PtTe5 [P2/m], +3.38% shear strain between [010] and [100] by GGA-PBEsol (remark: without LO-TO splitting) => top zone-centre optical mode 165 1/cm
Cd4SeS2Te [Pm] by TM => ΔHf -0.50 eV/atom
Li2NaAuO [P4/mmm] by r²SCAN => orientation-averaged phonon thermal conductivity at 300 K 3.102 W/m-K, basal-plane (⊥ c) lattice thermal conductivity at T = 300 K 3.502 W/m-K, κL,c(300 K) 2.302 W/m-K, average lattice thermal conductivity of the isotopically pure crystal at 300 K 3.132 W/m-K
HfMn4Zn [F-43m] by GGA-PBEsol => ΔHf -0.10 eV/atom
Nb2Ta [C2/m], +1.5% uniaxial strain along [100], other dimensions held by r²SCAN => lowest optical-branch frequency at the BZ center (negative for an imaginary mode) 142.5 1/cm
Na3NbSe4 [I-43m] by PET-OMat-S (machine-learned potential) => ΔHf -0.96 eV/atom
Pd2In3 [P-3m1], +2% [11-20] uniaxial strain by PET-OMat-S (machine-learned potential) (remark: without LO-TO splitting) => top zone-centre optical mode 172 1/cm
K2YbCl4 [I4/mmm] by AM05 (remark: 4f levels left out) => theoretical band gap Eg 4.85 eV
MgHgSn2P4 [I-4] by r²SCAN => volumetric mass density 4.827 g/cc, average nearest-neighbor distance 2.531 angstrom, a-axis lattice constant 5.910 angstrom, c-axis lattice parameter 11.55 angstrom, average nearest-neighbor distance at the 4-coordinate Sn site 2.523 angstrom
Ti4Se5Te3 [P3m1] by r²SCAN+rVV10 => ΔHf -0.99 eV/atom
TiGeAs [I4mm] by HSE => bulk modulus B0 120 GPa
SrAu2Ga [R-3m] by HSE => volume 24.2 A^3/atom
Al5P2As2Sb [R3m] by MACE-MPA-0 (machine-learned potential) => volume 23.3 A^3/atom
PbCd2Se3 [Imm2] by r²SCAN => direction-averaged optical dielectric constant 6.650, mean long-wavelength refractive index 2.579
aluminum(III) oxide [Cmc21], (001)-plane biaxial strain: +1% by r²SCAN => lowest optical-branch frequency at the BZ center (negative for an imaginary mode) 170.5 1/cm, orientation-averaged phonon thermal conductivity at 300 K 37.30 W/m-K, average lattice thermal conductivity of the isotopically pure crystal at 300 K 37.37 W/m-K [measured: unstrained Al2O3 (phase not stated): thermal conductivity = 0.4 W/(cm K), or 40 W/(m K) (ceramic, 99.5% Al2O3)]
Y2RuCoZn [Imm2] by r²SCAN => volumetric mass density 7.068 g/cc, average nearest-neighbor distance 2.577 angstrom, a-axis lattice constant 4.186 angstrom, lattice constant b 8.227 angstrom, c-axis lattice parameter 5.501 angstrom, average nearest-neighbor distance at the 10-coordinate Co site 2.821 angstrom
anatase (titanium(IV) oxide), +1.6% [001] uniaxial strain, lateral dimensions fixed by r²SCAN (remark: without LO-TO splitting) => top zone-centre optical mode 624 1/cm [measured: unstrained TiO2 (anatase, I41/amd): highest zone-centre phonon = 639 cm⁻¹ (powder, Raman)]
Ta3Nb2 [R-3m] by HSE => theoretical band gap Eg 0.00 eV
CaScAs [P4/nmm] by HSE => bulk modulus B0 59 GPa
Sn3SiGe4 [Amm2], (100)-plane biaxial strain: -0.5% by r²SCAN (remark: without LO-TO splitting) => top zone-centre optical mode 346 1/cm
Zr3NiCu2Al3 [P-62m] by HSE => bulk modulus B0 133 GPa
beta-platinous iodide [P21/c] by PET-OMat-S (machine-learned potential) => ΔHf -0.30 eV/atom [measured: PtI2 (phase not stated): formation enthalpy = -17 kJ/mol (298.15 K)]
Ga3N2As [P3m1], (10-10)-plane biaxial strain: -1% by GGA-PBEsol (remark: without LO-TO splitting) => top zone-centre optical mode 635 1/cm
HfTaAg [P4/nmm] by HISS => density of states within about 0.2 eV of the Fermi energy 0.622 states/eV per atom